| Crystal | Symmetry | Case | Theory | Result | experiment |
|---|---|---|---|---|---|
| Si6C6H7 | Cm | - | r²SCAN | cell volume per atom 11.1 Å³ per atom | - |
| ScCrO$_4$Cl | P$\bar{1}$ | - | r²SCAN | net magnetization 0.00 Bohr magnetons per atom | - |
| chalcopyrite AgGaSe2 | I-42d | (101) surface | r²SCAN+rVV10 | surface energy σ 0.49 J/m2 | - |
| cesium barium zinc phosphide (Cs$_2$Ba$_2$Zn$_3$P$_4$) | P$\bar{3}$m1 | - | r²SCAN | E$_{form}$ -0.70 eV atom⁻¹ | - |
| cadmium tin telluride (Cd$_{14}$SnTe$_{16}$) | I$\bar{4}$2m | (110) face | r²SCAN+rVV10 | surface energy σ 0.38 J/m2 | - |
| alpha-ThSi2-type LaSi$_2$ | - | V$_{Si}^{0}$ | r²SCAN | formation energy of a vacancy of the most electronegative species 0.39 eV; change in total supercell magnetisation on introducing a vacancy 0.00 μB | - |
| intermetallic LaCo$_4$Ga | Cmmm | - | r²SCAN | highest magnetic moment on any atom 1.86 μB; spontaneous magnetization 0.00 T; spin polarization ratio at the Fermi energy (absolute value) 0.00 %; energy by which FM order is favored over the best competing order -25 meV per magnetic atom | LaCo4Ga (alloy, P6/mmm): ordered moment 0.6 μB (for Co, 293 K, neutron powder diffraction) |
| chalcopyrite CuAlS$_2$ | - | - | r²SCAN | high-frequency dielectric constant ε$_∞$ (r2SCAN) 6.01 | - |